Volume: calculated and measured

Mg3Pt2Al (Fd-3m): calculated: r²SCAN 17.16 Å³/atom | measured: 17.12 Å³/atom (diffraction)
ABW-type LiZnAsO4·H2O: calculated: r2SCANh 11.51 Å³/atom; r²SCAN 11.56 Å³/atom | measured: 11.63 Å³/atom (293 K, diffraction)
Li2BaSiO4 (P63cm): calculated: HSE06 12.56 Å³/atom; r²SCAN 12.53 Å³/atom | measured: 12.55 Å³/atom (298 K, diffraction)
C6H8O4 (P1): calculated: PET-OMAD-S+D3(BJ) (machine-learned potential) 8.507 Å³/atom; HSE06+D3 8.728 Å³/atom; PET-MAD-S 1.6+D3(BJ) (machine-learned potential) 8.756 Å³/atom; r2SCAN+D3(BJ) 8.658 Å³/atom; rVV10 8.673 Å³/atom | measured: 9.21 Å³/atom (293 K, diffraction)
KLaP2S6 (P21/c): calculated: r²SCAN 24.81 Å³/atom; r2SCAN+rVV10 24.01 Å³/atom | measured: 24.10 Å³/atom (169 K, diffraction)
Tl2TeCl6 (Fm-3m): calculated: r²SCAN 29.06 Å³/atom; LDA 25.42 Å³/atom; PBE 31.2 Å³/atom; HSEsol 28.06 Å³/atom; PBEsol 28.02 Å³/atom | measured: 28.68 Å³/atom (diffraction)
Sr2ZnN2 (I4/mmm): calculated: PBE 19.38 Å³/atom; HSE06 19.01 Å³/atom; LDA 17.92 Å³/atom; PBEsol 18.61 Å³/atom; r²SCAN 18.96 Å³/atom | measured: 19.24 Å³/atom (diffraction)
LiBF4 (P3121): calculated: r²SCAN 12.17 Å³/atom; PBE 13.81 Å³/atom | measured: 12.67 Å³/atom (200 K, diffraction)
SrCuSi4O10 (P4/ncc): calculated: r²SCAN 13.33 Å³/atom; r2SCAN+U 13.34 Å³/atom | measured: 13.24 Å³/atom (298 K, diffraction); 13.23 Å³/atom (diffraction)
CuC10N2H8Br4 (P-1): calculated: r2SCAN+rVV10 13.51 Å³/atom | measured: 13.83 Å³/atom (85 K, diffraction)
BaSbO2Cl (Cmcm): calculated: HSE06 21.14 Å³/atom; MACE-MPA-0+D3(BJ) (machine-learned potential) 20.95 Å³/atom; r2SCAN+D3(BJ) 20.65 Å³/atom; r2SCANh 20.95 Å³/atom; PBE 21.78 Å³/atom | measured: 20.63 Å³/atom (diffraction)
Cs3Zr2I9 (P63/mmc): calculated: r2SCAN+rVV10 42.52 Å³/atom | measured: 42.10 Å³/atom (diffraction)